First-principles data

With DFT-HSE06, we obtain for wurtzite-derived β-copper(I) gallium oxide (-0.8% uniaxial strain along [001]) a calculated direct gap E_g,dir of 1.306 eV and a median optical excitation energy of 7.028 eV. When unstrained CuGaO2 (Pna21) is measured, the band gap is 1.47 eV (powder, diffuse reflectance absorption edge).
Calculations on Pb2CdSnTe4 in R3m (-1.5% uniaxial strain along [0001]) with DFT-PBEsol yield a calculated direct gap E_g,dir of 0.437 eV.
With DFT (LDA), we obtain for Tl3ClBr2 in No. 164 a calculated direct gap E_g,dir of 2.118 eV.
With DFT-HSE06, we obtain for cesium tin tribromide in No. 127 (+1.5% biaxial strain in the (001) plane) a calculated direct gap E_g,dir of 1.237 eV, a ΔE vs. the undeformed cell of 2.308 meV per atom and an average in-plane stress (tensile positive) of 0.548 GPa.
Calculations on ZnSnAsP in No. 24 (+2.4% uniaxial strain along [100]) with evGW@r2SCAN yield a calculated direct gap E_g,dir of 1.068 eV.
With evGW0@r2SCAN, we obtain for chalcopyrite AGS in No. 122 (+1.6% biaxial strain in the (100) plane) a calculated direct gap E_g,dir of 2.369 eV. Measurements on unstrained AgGaS2 (I-42d) find a band gap of 2.73 eV (direct).
Calculations on La4Ti3O12 in No. 148 (+1.6% biaxial strain in the (0001) plane) with GW (G0W0@HSE06) yield a calculated direct gap E_g,dir of 4.834 eV. Experimentally, unstrained La4Ti3O12 (R-3) has a band gap of 3.95 eV (powder, diffuse reflectance onset).
Calculations on YScCu2O2Se2 in No. 99 with DFT-r2SCAN yield a calculated direct gap E_g,dir of 1.652 eV.
With evGW0@r2SCAN, we obtain for SnS2O8 in No. 12 (at 3 GPa) a calculated direct gap E_g,dir of 6.303 eV.
With optB88-vdW, we obtain for CdZn6Se7 in R3m a calculated direct gap E_g,dir of 0.744 eV.
With B3PW91, we obtain for C18H22P2O4 in No. 2 a calculated direct gap E_g,dir of 4.607 eV.
With B3PW91, we obtain for HfZrMo4O16 in No. 5 (at 20 GPa) a calculated direct gap E_g,dir of 4.617 eV.
Calculations on C2HgN2Se2 in No. 12 with HSE06+D3 yield a calculated direct gap E_g,dir of 3.132 eV and a hole effective mass (harmonic mean over directions) of 1.124 m0.
Calculations on Li9NTe3 in No. 221 with WC yield a calculated direct gap E_g,dir of 1.834 eV.
Calculations on CH4P2O in P-421m (at 3 GPa) with HISS yield a calculated direct gap E_g,dir of 3.044 eV and a hole effective mass (harmonic mean over directions) of 0.960 m0.
With WC, we obtain for Cu2ZnGa2S5 in Cm (on the lattice of Cu2ZnIn2S5) a calculated direct gap E_g,dir of 0.222 eV.